First-principles data

A15 Ti₃Hg (space group Pm3̄n) by DFT-HSE06 → heat of formation -0.13 eV atom⁻¹
trigonal Ge₃SSeTe₄ (space group P3m1) by SevenNet-0 (machine-learned potential) (remark: doubtful: it includes the strain energy of another functional's geometry) → heat of formation -0.05 eV atom⁻¹
monoclinic ordered GeS₀.₅Te₁.₅ (space group Cm), biaxially strained by -0.8% in the (001) plane by rVV10 → theoretical energy band gap 0.00 eV
rhombohedral KScS₂ (space group R3̄m) by WC → heat of formation -1.96 eV atom⁻¹
orthorhombic CsRb₂MgBr₅ (space group Immm) by DFT-HSE06 → theoretical minimum vertical band gap 5.005 eV
Cr3Si (space group Fm-3m), on the lattice of Co3Si by MACE-MPA-0 (machine-learned potential) → frequency of the lowest Γ-point optical mode (negative values denote imaginary frequencies) 179.6 cm^-1
trigonal PSeCl (space group P3m1) by PBEsol+D3 → effective mass of electrons 0.27 mₑ
Ca3S2Te (space group P-3m1), -0.75% biaxial strain in the (0001) plane by DFT (LDA) → theoretical minimum vertical band gap 1.972 eV
ScGa4AlAs6 (space group P3m1), on the lattice of ScGa4AlP6 by DFT-r2SCAN (remark: without LO-TO splitting) → maximum zone-center phonon frequency (no LO-TO splitting) 418 cm^-1
trigonal ordered Cd₀.₂₅Zn₀.₇₅S₀.₇₅Te₀.₂₅ (space group P3m1), +0.75% axial strain in the [11̄00] direction by DFT-HSE06 → lattice constant a 4.064 Å, c-axis lattice parameter 13.26 Å, D_calc 4.684 g cm⁻³, average distance from each atom to its closest neighbor 2.417 Å, distance from sulfur to the closest atom in its first coordination shell 2.332 Å, longest S bond length in the first coordination shell 2.548 Å
orthorhombic Ta₃Sn (space group Cmcm) by DFT-HSE06 (remark: without LO-TO splitting) → maximum zone-center phonon frequency (no LO-TO splitting) 212 cm^-1
BaAu2O2 (space group I41/amd) by DFT-HSE06 → theoretical minimum vertical band gap 2.624 eV
K2TaSCl5 (space group I4mm) by DFT-PBEsol → atomic volume 26.5 A^3/atom
trigonal B₂NP (space group P3m1), biaxially strained by +1% in the (101̄0) plane by HSEsol → theoretical minimum vertical band gap 1.706 eV, strain energy 3.305 meV per atom, average of the two in-plane principal stresses (tension taken as positive) 6.183 GPa
Rb2TiBr4I2 (space group C2/m) by DFT-HSE06 → theoretical energy band gap 2.38 eV
In3Al4P4As3 (space group R3m), on the lattice of In3Al4P4Sb3 by DFT-PBEsol → frequency of the lowest Γ-point optical mode (negative values denote imaginary frequencies) 30.90 cm^-1
tetragonal SrLaNi₂N₂ (space group P4̄m2) by DFT-PBEsol → DOS near EF (about ±0.2 eV) 0.550 states/eV per atom, spin polarization P close to the Fermi level 5.36 %, GH 49.08 GPa, isotropic Young's modulus in the Voigt–Reuss–Hill (VRH) scheme 129.2 GPa, single-crystal elastic constant C11 248.9 GPa, single-crystal elastic constant C12 70.17 GPa
monoclinic LuGaNb₂O₈ (space group Cm) by rev-vdW-DF2 → theoretical minimum vertical band gap 3.553 eV
monoclinic Rb₂HfCl₂I₄ (space group C2/m), -1% axial strain in the [100] direction by DFT-PBEsol → atomic volume 36.5 A^3/atom
rhombohedral BaPdCdGa (space group R3m) by DFT-r2SCAN → lattice constant a 4.552 Å, c-axis lattice parameter 17.73 Å, D_calc 6.668 g cm⁻³, average distance from each atom to its closest neighbor 2.877 Å, distance from cadmium to the closest atom in its first coordination shell 2.817 Å, longest Cd bond length in the first coordination shell 2.830 Å
tetragonal RhCo₃Al₄ (space group P4/mmm) by mBEEF → heat of formation -0.84 eV atom⁻¹
ScHf2Cu3 (space group P4/mmm) by PET-OMAD-S (machine-learned potential) → heat of formation -0.16 eV atom⁻¹
white tin (elemental tin) by LDA+SOC → DOS near EF (about ±0.2 eV) 0.459 states/eV per atom, mean magnitude of the group velocity on the Fermi surface 12.65 10⁵ m/s
trigonal Zn₂Hg₄Se₅Te (space group P3m1), biaxially strained by +2% in the (101̄0) plane by DFT-PBEsol → theoretical energy band gap 0.00 eV
Bi2O2Te (space group I4/mmm), +0.8% biaxial strain in the (110) plane by MACE-MPA-0 (machine-learned potential) → strain energy 1.282 meV per atom, average of the two in-plane principal stresses (tension taken as positive) 1.225 GPa
tetragonal ordered Rb₂Te₀.₅Se₀.₅ (space group P4/mmm) by HISS+SOC → atomic volume 47.4 A^3/atom
orthorhombic ordered Cs₀.₇₅Rb₀.₂₅Cl (space group Cmmm) by DFT-PBEsol → bulk modulus K 15 GPa
InGaNAs (space group R3m) by N12 → atomic volume 18.8 A^3/atom
B3 beryllium sulphide, biaxially strained by +3% in the (001) plane by PET-OMat-S (machine-learned potential) → frequency of the lowest Γ-point optical mode (negative values denote imaginary frequencies) 524.8 cm^-1
orthorhombic InGa₆P₇ (space group Imm2) by MACE-MPA-0 (machine-learned potential) → frequency of the lowest Γ-point optical mode (negative values denote imaginary frequencies) 57.99 cm^-1
monoclinic La₃YSe₈ (space group Cm) by DFT-PBEsol → heat of formation -1.64 eV atom⁻¹
cubic dimagnesium silicide, -1.2% axial strain in the [001] direction by WC → atomic volume 21.0 A^3/atom; vs measured: unstrained Mg2Si (Fm-3m): volume 21.22 Å³/atom (diffraction)